With HSE06 hybrid DFT, we obtain for the (102) surface of SrZnAsF (P4/nmm, tetragonal) (top layer ZnF, then As, from the bulk band edges) an ionization potential of 3.91 eV.
Calculations on the (010) surface of beta-yttrium fluoride (top layer F, then YF, from the bulk band edges) with HSE06 hybrid DFT yield an ionization potential of 10.78 eV.
Calculations on the (010) surface of zinc tantalate (ZnTa2O6) (Pbcn, orthorhombic) (top layer 2 O, then Ta, from the bulk band edges) with HSE06 hybrid DFT yield an ionization potential of 9.17 eV.
With r²SCAN+rVV10, we obtain for the (010) surface of aluminum chloride (AlCl3) (C2/m, monoclinic) (top layer half a plane of Cl, then Al, from the bulk band edges) an ionization potential of 9.14 eV.
Calculations on the (11-1) surface of PtP2O7 (P21/c) (ending in O over O (out of 3 O), O, P, PO2, O, 2 O (out of 3 O) and O, from the bulk band edges) with HSE06 hybrid DFT yield an ionization potential of 10.94 eV.
With HSE06 hybrid DFT, we obtain for the (001) surface of BaW2O6 (C2/m, monoclinic) (top layer half a plane of Ba, then 3 O, from the bulk band edges) an ionization potential of 2.20 eV.
With r2SCAN meta-GGA, we obtain for the (100) surface of Cu2SiO3 (Imm2) (ending in Cu2SiO3 over Cu2SiO3, from the bulk band edges) an ionization potential of 5.86 eV.
With HSE06 hybrid DFT, we obtain for the (11-20) surface of Ag3CuO2 (R-3m, rhombohedral) (top layer half a plane of Ag, then AgCuO2, from the bulk band edges) an ionization potential of 4.84 eV.
Calculations on the (001) surface of HfTi2Pd4Sb4 (I-42m, tetragonal) (top layer half a plane of Pd, then Sb, from the bulk band edges) with r2SCAN meta-GGA yield an ionization potential of 4.48 eV.
With r²SCAN+rVV10, we obtain for the (110) surface of CuC4ONH7Cl (C2/m, monoclinic) (top layer O, then H, from the bulk band edges) an ionization potential of 5.50 eV.
Calculations on the (010) surface of rubidium phosphate (Rb3PO4) (Pnma, orthorhombic) (top layer Rb, then O, from the bulk band edges) with r2SCAN meta-GGA yield an ionization potential of 3.68 eV.
With HSE06 hybrid DFT, we obtain for the (011) surface of Ba2La2Co4O11 (Pmmm) (ending in half a plane of O over O, from the bulk band edges) an ionization potential of 6.16 eV.
With r²SCAN+rVV10, we obtain for the (01-12) surface of Ba3YScS6 (R-3c, rhombohedral) (top layer half a plane of BaY, then S, from the bulk band edges) an ionization potential of 3.74 eV.
With HSE06 hybrid DFT, we obtain for the (100) surface of HgZnS2 (P-4m2, tetragonal) (top layer HgS, then ZnS, from the bulk band edges) an ionization potential of 6.46 eV.
With HSE06 hybrid DFT, we obtain for the (101) surface of YCu2O4 (I4_1/a, tetragonal) (top layer O, then YO, from the bulk band edges) an ionization potential of 6.28 eV.
Calculations on the (10-11) surface of tysonite lanthanum fluoride (P-3c1, trigonal) (top layer F, then half a plane of F, half a plane of F and La, from the bulk band edges) with r2SCAN meta-GGA yield an ionization potential of 8.84 eV. In experiments on LaF3 (P-3c1), the ionisation energy is 11.7 eV (film, ultraviolet photoemission threshold).
Calculations on the (11-21) surface of CdI2-type titanium dichloride (top layer Cl, then Ti, from the bulk band edges) with HSE06 hybrid DFT yield an ionization potential of 5.04 eV.
Calculations on the (221) surface of Sc2CrF8 (C2/m, monoclinic) (top layer F (out of CrF2), then 2 F, Sc (out of ScF) and ScF, from the bulk band edges) with HSE06 hybrid DFT yield an ionization potential of 6.36 eV.
Calculations on the (110) surface of NaCaAsO4 (Pnma, orthorhombic) (top layer 2 O, then AsO, from the bulk band edges) with r2SCAN meta-GGA yield an ionization potential of 7.52 eV.
Calculations on the (11-1) surface of Cu2ZnSiTe3S (Cm) (ending in half a plane of Zn over Te, from the bulk band edges) with HSE06 hybrid DFT yield an ionization potential of 4.71 eV.
With r2SCAN meta-GGA, we obtain for the (110) surface of VIrGe (F-43m, cubic) (top layer VIrGe, then VIrGe, from the bulk band edges) an ionization potential of 4.75 eV.
Calculations on the (010) surface of La2NiO3F2 (Cccm, orthorhombic) (top layer half a plane of O, then F, from the bulk band edges) with r²SCAN+U yield an ionization potential of 5.89 eV.
Calculations on the (201) surface of CuMg2O3 (C2/m, monoclinic) (top layer O, then CuMg2O, from the bulk band edges) with r2SCAN meta-GGA yield an ionization potential of 4.68 eV.
Calculations on the (110) surface of cubic lutetium oxide (top layer O, then LuO, from the bulk band edges) with r2SCAN meta-GGA yield an ionization potential of 5.21 eV.
With r2SCAN meta-GGA, we obtain for the (100) surface of La2CuSbS5 (Ima2, orthorhombic) (top layer half a plane of S, then LaCu, from the bulk band edges) an ionization potential of 6.09 eV.
With HSE06 hybrid DFT, we obtain for the (110) surface of LiCaMgSiN3 (C2/m, monoclinic) (top layer N, then LiCa, from the bulk band edges) an ionization potential of 4.17 eV.
With r2SCAN meta-GGA, we obtain for the (01-15) surface of delafossite AgScO2 (top layer half a plane of Ag, then O, from the bulk band edges) an ionization potential of 5.03 eV.
Calculations on the (110) surface of mitscherlichite (K2CuCl4·2H2O) (top layer half a plane of K, then Cl, from the bulk band edges) with r2SCAN meta-GGA yield an ionization potential of 5.75 eV.
Calculations on the (001) surface of YScTe3 (P2_1/m, monoclinic) (top layer Te, then Y, from the bulk band edges) with HSE06 hybrid DFT yield an ionization potential of 6.71 eV.
Calculations on the (010) surface of Ba3As4 (Fdd2) (ending in BaAs over BaAs2, from the bulk band edges) with HSE06 hybrid DFT yield an ionization potential of 3.46 eV.
Calculations on the (100) surface of Ca2SnS4 (Pnma) (ending in Ca over 2 S, from the bulk band edges) with HSE06 hybrid DFT yield an ionization potential of 7.21 eV.
With HSE06 hybrid DFT, we obtain for the (01-15) surface of delafossite AgFeO2 (R-3m) (ending in half a plane of Ag over O, from the bulk band edges) an ionization potential of 5.48 eV.